Computed values

Within BEEF-vdW, Co2Hf3Ge4 [C2/m] is found to have a DOS within ~0.2 eV of EF of 0.586 states/eV per atom.

An ultrathin sheet of GaB3N2P2 (-2% uniaxial strain in its plane, at right angles to a shortest lattice vector) was studied in HSEsol (remark: doubtful: the cell may not be fully relaxed), where its calculated band gap Eg equals 2.55 eV.

K3NaAg2SbBi [P1] was studied in GGA-PBEsol, where its calculated band gap Eg equals 1.01 eV.

In3Al2N4As [Imm2] was studied in WC, where its DOS within ~0.2 eV of EF equals 0.084 states/eV per atom.

Within HSE06+D3, molybdenum(IV) sulfide (MoS2) [P-6m2] (-1.5% biaxial strain in the (0001) plane) is found to have a volume per atom of 17.7 Å^3/atom. When unstrained MoS2 (R3m) is measured, the volume is 17.73 Å³/atom (diffraction).

Within MACE-MPA-0 (machine-learned potential), RbInBiH [P3m1] is found to have a volume per atom of 32.1 Å^3/atom.

SiGe7 [P-4m2] (+3% uniaxial strain along [001], other dimensions held) was studied in GFN1-xTB (tight binding), where its ΔE vs. the undeformed cell equals 6.435 meV/atom and its uniaxial normal stress (compression negative) equals 2.845 GPa.

Within SCAN+rVV10, Sc4BAs2 [I4/mmm] is found to have a DOS within ~0.2 eV of EF of 0.593 states/eV per atom.

MnZn [P4/mmm] (spins 120° spiral) was studied in GGA-PBEsol, where its calculated band gap Eg equals 0.00 eV.

Within HSE06, ZrTiIr6 [Fm-3m] is found to have a calculated band gap Eg of 0.00 eV.

Within LDA, Hf4NbS8Te2 [P3m1] is found to have a DOS within ~0.4 eV of EF of 0.296 states/eV per atom.

Within mBEEF, Nb5Ga2C3 [R-3m] (remark: doubtful: it includes the strain energy of another functional's geometry) is found to have a ΔEf of -0.61 eV/atom.